Computed values

Q: What does r2SCAN+rVV10 give for monoclinic zinc metavanadate (C2)?
A: The calculated least direct gap is 2.95 eV.
In the lab, ZnV2O6 (C2/m) shows a smallest direct gap of 2.6 eV (powder, diffuse reflectance).

Task: estimate the HSE06 result for trigonal CdGeTeO6 (P312).
Answer: calculated least direct gap 4.35 eV, density 6.29 g/cm³ and energy above competing phases -47 meV/atom